Compound	Symmetry	Method	Cell volume per atom [Å³/atom]	measured
cubic Hf₈BN₇	Fm3̄m, #225	r2SCAN meta-GGA	12	-
monoclinic Ge₂SiSe₆	C2/c, #15	r2SCAN+rVV10	27	-
trigonal dititanium carbide	R3̄m, #166	r2SCAN meta-GGA	13	-
tetragonal Hg₂SiTe₄	I4̄, #82	r2SCAN+rVV10	32	-
Pd4As3Se5	R3	r2SCAN meta-GGA	20	-
orthorhombic BiInO₄	Cmmm, #65	HSEsol	13	-
orthorhombic strontium yttrate	Pnma, #62	r2SCAN meta-GGA	15	volume = 14.58 Å³/atom (diffraction)
Li3Sc5Te8	R-3m	r2SCAN+rVV10	25	-
tetragonal ZrPdCu	P4/nmm, #129	r2SCAN+rVV10	16	-
hexagonal Na₆MgO₄	P6₃mc, #186	r2SCAN meta-GGA	13	-
orthorhombic La₃Zn₂Sn₂	Immm, #71	r2SCAN+rVV10	28	-
hexagonal BaMg(BO₃)F	P6̄, #174	HSE06 hybrid DFT	14	-
monoclinic beryllium diphosphide	C2/c, #15	r2SCAN meta-GGA	16	-
monoclinic Ni₁₅Ti₄O₂₄	Cm, #8	r2SCAN meta-GGA	10	-
tetragonal Li₂LaCu₉	P4/mbm, #127	r2SCAN meta-GGA	14	-
niobium gallium carbide MAX phase	P6₃/mmc, #194	r2SCAN meta-GGA	14	-
ScCu6Si2	P4/mmm	r2SCAN meta-GGA	13	-
orthorhombic Ca₃Sn₂O₇	Cmc2₁, #36	r2SCAN meta-GGA	13	-
tetragonal CrNi₃₁	I4/mmm, #139	r2SCAN meta-GGA	11	-
orthorhombic Sc₅Ga₂Sb	Cmcm, #63	r2SCAN+rVV10	21	-
rhombohedral diantimony triselenide	R3̄m, #166	HSE06+D3	25	Sb2Se3 (Pnma): volume = 26.92 Å³/atom (diffraction)
Sr2Au3In6	P-62m	r2SCAN meta-GGA	26	-
Ba15CuHf16O48	I4mm	r2SCAN0	14	-
cubic LiPd₃	Pm3̄m, #221	r2SCAN meta-GGA	14	-
trigonal dihafnium nitride	P3̄m1, #164	r2SCAN+rVV10	15	-
orthorhombic BaSbF₅	Pbcm, #57	r2SCAN+rVV10	17	volume = 17.44 Å³/atom (diffraction)
cubic TiV₂O₇	Pa3̄, #205	r2SCANh	16	-
orthorhombic CuPtAsS₂	Cmc2₁, #36	r2SCAN meta-GGA	18	volume = 17.45 Å³/atom (diffraction)
orthorhombic Ba₃SnN	Imma, #74	r2SCAN meta-GGA	34	-
hexagonal Zr₅NiSn₃	P6₃/mcm, #193	r2SCAN meta-GGA	21	-
orthorhombic Y₂CuTe	Cmcm, #63	r2SCAN meta-GGA	26	-
tetragonal MgZnSe₂	P4̄m2, #115	r2SCAN+rVV10	24	-